DFT results

r2SCAN+rVV10 gives CoSBr (F-43m) a formation energy of -0.50 eV per atom.
HSE06 predicts that (AsBr3)2(As4O4Se2) (C2) has a calculated direct band gap of 3.36 eV.
r2SCAN predicts that TlMnFeSe3 (C2221) has a maximum atomic magnetic moment μ_max of 3.77 μ_B, a saturation magnetisation μ_0M_s of 0.00 T and an energy of the lowest non-ferromagnetic order relative to the ferromagnetic state of -471.1 meV per magnetic atom.
r2SCAN gives Ni(SH)2 (R-3) a formation energy of -0.22 eV per atom.
r2SCAN+rVV10 predicts that RbIn4I5 (P4/mmm) has a magnetic moment of 0.00 μB/atom.
r2SCAN0 gives B2 common salt (Pm-3m) a cell volume per atom of 20.6 Å³/atom. As measured, NaCl (Fm-3m) has a volume of 22.43 Å³/atom (298 K, diffraction).
r2SCAN+U+rVV10 gives PdCrCl6 (C2) a mass per unit volume of 3.39 g/cc and a formation energy with respect to competing phases of 19 meV/atom.
r2SCAN predicts that Y-124 (Y-124) has a formation energy of -1.90 eV per atom.
PBE predicts that TaMnPt2Sn2 (I-42d) has a mass per unit volume of 11.63 g/cc, a formation energy with respect to competing phases of 71 meV/atom, a cohesion energy of 5.30 eV per atom and a Fermi-level density of states of 0.30 per eV per atom.
PBE predicts that YbPtIn2 (Cmcm) has a mass per unit volume of 10.81 g/cc, a formation energy with respect to competing phases of -15 meV/atom, a cohesion energy of 3.66 eV per atom and a Fermi-level density of states of 0.80 per eV per atom.
HSE06 gives La2NiRuO6 (P21/c) a calculated energy gap of 1.75 eV.
r2SCAN+rVV10 gives KAg2BS3 (Cmc21) a formation energy of -0.60 eV per atom.